First-principles data

formula & space group & method & remark & top zone-centre optical mode [1/cm] & measured \\
\hline
MgSiO₃ (magnesium metasilicate) & C2/m & MACE-MPA-0 (machine-learned potential) & without LO-TO splitting & 995 & MgSiO3 (R-3): highest zone-centre phonon = 802 cm⁻¹ (powder, 293 K, Raman spectroscopy) \\
Ni2InSb & Pmn21 & SevenNet-0 (machine-learned potential) & without LO-TO splitting & 207 & - \\